DFT results

Compound  Space group  Method  Remark  V/N [A^3/atom]  experiment
WC-type vanadium(III) nitride  -  PBEsol  -  8  VN (Fm-3m): volume 8.82 Å³/atom (293 K, diffraction)
yttrium selenide fluoride  P63/mmc  PBEsol  -  21  YSeF (Pnma): volume 21.28 Å³/atom (diffraction)
Mg5SSe4  I-4  PBEsol  -  25  -
Sn2GeSe4  C2/m  r2SCAN  -  26  -
AuIn2 intermetallic  I4/mcm  PBEsol  -  22  AuIn2 (Fm-3m): volume 22.91 Å³/atom (diffraction)
MgAgInSeS2  Cm  PET-OMat-S (machine-learned potential)  -  26  -
tungsten indium oxide (WInO4)  P21/c  r2SCAN  -  12  -
Ti4Co intermetallic  I4/m  MEAM (force field)  doubtful: it relaxed to a cell whose proportions differ from the given one's by over 8%  15  -
Ba2SiTe4  Ama2  r2SCAN  -  40  -
SrCa3MgIn3 intermetallic  R3m  r2SCAN  -  30  -
Ba2Pd2Se3S  Pm  PET-OMat-S+D3(BJ) (machine-learned potential)  -  27  -
scandium copper cadmium silicide (Sc3CuCd3Si2)  P-62m  SevenNet-l3i5 (machine-learned potential)  -  19  -